Simulation summary

Compound & Space group & Functional & Energy of formation [eV per atom] & lab value \\
\hline
rhombohedral Ca$_2$PCl & R-3m & r²SCAN & -1.93 & - \\
hexagonal titanium vanadium gallium carbide (TiVGaC) & P6$_3$mc & r²SCAN & -0.72 & - \\
cubic magnesium nickel oxide (Mg$_7$NiO$_8$) & Fm-3m & r²SCAN & -2.75 & - \\
CuAlSiSe4 & I-4 & HSE06 & -0.68 & - \\
orthorhombic intermetallic Ca$_2$Pd$_4$Al$_3$ & Cmce & r²SCAN+rVV10 & -0.82 & - \\
BiHgO3 & R-3c & r²SCAN+rVV10 & -0.81 & - \\
Sc4S & R-3m & r²SCAN & -0.79 & - \\
rhombohedral KSbTe$_2$ & R-3m & r²SCAN+rVV10 & -0.61 & - \\
rhombohedral intermetallic Li$_3$In$_2$ & R-3m & r²SCAN & -0.38 & formation enthalpy -130.5 kJ/mol (298 K, solution calorimetry in liquid tin) \\
M′-TaSmO$_4$ & - & r²SCAN & -3.54 & - \\
GaSb3O6 & Cmc21 & r²SCAN & -1.43 & - \\
orthorhombic strontium scandium gallium oxide (Sr$_2$ScGaO$_5$) & Ima2 & r²SCAN & -3.08 & - \\